Simulation summary

We ran PBEsol on MoCo5 [Cmmm] (-1.5% biaxial strain in the (100) plane) and found that its volume is 11 Å^3/atom.
When Ge2MgSSe2 [P-3m1] is calculated with PET-MAD-S 1.6 (machine-learned potential) (remark: without LO-TO splitting), the ω_max(Γ) is 275 cm⁻¹.
When RhNiCu3Al5 [P4mm] ((100) in-plane biaxial strain of +1%) is calculated with SevenNet-0 (machine-learned potential), the volume is 13 Å^3/atom.
When Mn3Cu2Zn3 [Immm] is calculated with r2SCAN, the ρ is 7.459 g/cm^3, the avg. NN distance r_NN is 2.590 Å, the length of lattice vector a is 3.736 Å, the b-axis length is 3.898 Å, the unit-cell parameter c is 14.92 Å and the mean Mn-site bond distance (CN = 14) is 2.833 Å.
We ran mBJ on CsHgTlCl6 [P312] (+2% uniaxial strain along [11-20]) and found that its calculated band gap is 3.2 eV.
We ran SevenNet-0 (machine-learned potential) on KSbF4 [C2] and found that its E_form is -2.5 eV/atom.
When Zr4HfMoN6 [C2/m] is calculated with PET-OMat-S (machine-learned potential), the volume is 14 Å^3/atom.
When Sr3Sc4O9 [R3] is calculated with HSE06 (remark: doubtful: it includes the strain energy of another functional's geometry), the E_form is -3.4 eV/atom.
When USn [Pm-3m] is calculated with OFR2, the E_form is 0.1 eV/atom.
When La3FeGaS7 [P6_3] (treated as non-magnetic) is calculated with HSE06 (remark: doubtful: it includes the strain energy of another functional's geometry), the energy difference E − E(FM start) is 0.59 meV per Fe atom.
When ferberite (FeWO4) [P2/c] (+2.25% biaxial strain in the (001) plane) is calculated with PBEsol+DMFT, the largest long-lived d-shell local moment in the paramagnetic state is 3.812 Bohr magnetons and the max. d-shell μ_inst is 3.840 Bohr magnetons.
We ran PBEsol on CrIr2Sn [Fm-3m] and found that its E_form is 0.1 eV/atom.
When MgGa2O4 [Cmce] is calculated with HSE06, the E_form is -2.2 eV/atom.
We ran AM05 on Zr6GeSb2 [P-62m] (ordered P-62m structure with 42% unlike-atom pairs) (remark: doubtful: it includes the strain energy of another functional's geometry) and found that its E_form is -0.7 eV/atom.
When YLuC3N6 [R3] (using the LuScC3N6 cell parameters) is calculated with HSE06, the calculated E_g^dir is 5.223 eV and the 50th-percentile optical transition energy is 8.754 eV.
We ran r2SCAN on Mo6RhPd [Pm-3] and found that its E_form is 0.1 eV/atom.
We ran TM on MgAl2SnO6 [P-3m1] and found that its calculated band gap is 0.3 eV.
When Sc6ZnAl5 [Cmmm] is calculated with PET-OMat-S (machine-learned potential), the compression modulus is 76 GPa.
We ran PBEsol on MnNiN2 [I-42d] and found that its E_form is -0.2 eV/atom.
When CrCo3Te4 [P-43m] is calculated with MACE-MPA-0 (machine-learned potential), the compression modulus is 34 GPa.
When BaSrCaPbSe4 [P-1] (P-1 ordering) is calculated with PET-MAD-S 1.6+D3(BJ) (machine-learned potential), the compression modulus is 48 GPa.
We ran LAK on Fe2Pd3Ni3 [Pm] (+1.5% biaxial strain in the (001) plane) and found that its net magnetic moment μ is 1.2 Bohr magnetons per atom.
We ran MACE-MPA-0 (machine-learned potential) on LiNi5 [P-62m] (remark: without LO-TO splitting) and found that its ω_max(Γ) is 439 cm⁻¹.
When Ca2CdSbBi [Cmc2_1] is calculated with MACE-MPA-0 (machine-learned potential) (remark: without LO-TO splitting), the ω_max(Γ) is 212 cm⁻¹.
We ran HSE06 on AuPd2In2 [I4mm] and found that its DOS within ~0.2 eV of E_F is 0.326 states/eV per atom.
When WNi4Al [F-43m] is calculated with vdW-DF-cx, the E_form is -0.1 eV/atom.
We ran r2SCAN on Ga2Al5Sb7 [R3m] ((0001) in-plane biaxial strain of +1%) and found that its lattice strain Δd/d_0 of the (0001) planes is -0.486 %.
We ran PET-MAD-S 1.6 (machine-learned potential) on In2PAs [P3m1] and found that its polycrystalline shear modulus in the Voigt-Reuss-Hill approximation is 27.64 GPa, its Hill-averaged Young's modulus is 71.96 GPa, its elastic stiffness constant C11 is 99.42 GPa, its elastic stiffness constant C12 is 45.41 GPa, its elastic stiffness constant C13 is 33.61 GPa and its elastic stiffness constant C33 is 119.9 GPa.
We ran PET-OMat-S (machine-learned potential) on Co4NiCu3 [R-3m] and found that its lowest optical-branch frequency at the BZ center (negative for an imaginary mode) is 105.9 cm⁻¹.
We ran r2SCAN on Hf4ZrSnN8 [Amm2] (+1.2% [010] uniaxial strain) and found that its total energy per atom referenced to zero strain is 2.829 meV per atom and its uniaxial stress (tension positive) is 6.447 GPa.
Experimentally, Sr2FeMoO6 (I4/mmm) has a volume of 12.28 Å³/atom (diffraction). When Sr2FeMoO6 [P4/mmm] (P4/mmm order with 33% unlike pairs) is calculated with MACE-MPA-0 (machine-learned potential), the volume is 13 Å^3/atom.
We ran MACE-MPA-0 (machine-learned potential) on La6BiSbSe6 [Cm] and found that its polycrystalline shear modulus in the Voigt-Reuss-Hill approximation is 17.30 GPa, its Hill-averaged Young's modulus is 44.42 GPa, its ν_H is 0.284, its polycrystalline longitudinal sound velocity is 3.287 km/s, its shear sound speed (polycrystalline) is 1.805 km/s and its Debye temperature (elastic) is 180.4 K.